Computed values

When unstrained YGa2 (C32, P6/mmm) is measured, the band gap is 0 eV (a metal, no gap).
Q: What does AM05 give for hexagonal YGa2 [P6/mmm, no. 191] ((0001) biaxial strain, ε∥ = +3.6%, ε⊥ = 0)?
A: The calculated band-gap energy is 0.00 eV.

Experiment gives K (Im-3m) a bulk modulus of 3.2 GPa (bcc, 298 K).
Q: What does DFT-PBEsol give for body-centered cubic K?
A: The bulk modulus B0 is 4 GPa.

Task: estimate the PET-OMat-S (machine-learned potential) result for trigonal InTiAlP3 [P3m1, no. 156].
Answer: bulk modulus B0 70 GPa

Measurements on GaP (F-43m) find a = 5.451 Å (cubic, 300 K) and a density of 4.13 g/cm³ (theoretical density).
Q: What does DFT-PBEsol give for zinc-blende GaP [F-43m]?
A: The unit-cell edge length a is 5.437 angstrom, the calculated density is 4.162 g/cm³, the average nearest-neighbor distance is 2.354 angstrom, the min. Ga–1NN distance is 2.354 angstrom and the longest center-to-vertex distance in the Ga coordination polyhedron is 2.354 angstrom.

As measured, LuH2 (Fm-3m) has a volume of 10.62 Å³/atom (diffraction).
Q: What does DFT (r2SCAN) give for fluorite-type LuH2 [Fm-3m, no. 225]?
A: The atomic volume is 10.4 A^3/atom.

In experiments on Nb (Im-3m) at ambient pressure, the volume is 17.98 Å³/atom (diffraction).
Task: estimate the EAM (force field) result for bcc Nb (P = 10 GPa).
Answer: atomic volume 17.1 A^3/atom

Q: What does DFT-PBEsol give for tetragonal In2SbAs [P-4m2, no. 115]?
A: The Hill shear modulus is 22.03 GPa, the E_VRH is 57.39 GPa, the highest phonon frequency at q = 0 for the cell used in the calculation is 196.7 cm^-1, the ΔE_mix vs. F-43m InAs and F-43m InSb is 21.21 meV/atom, the Poisson's ratio (Voigt–Reuss–Hill average) is 0.303 and the polycrystalline longitudinal sound velocity is 3.715 km s⁻¹.

In the lab, unstrained YB2 (P6/mmm) shows a volume of 11.98 Å³/atom (diffraction).
Q: What does WC give for AlB2-type YB2 [P6/mmm] (+0.75% biaxial strain in the (10-10) plane)?
A: The atomic volume is 12.0 A^3/atom.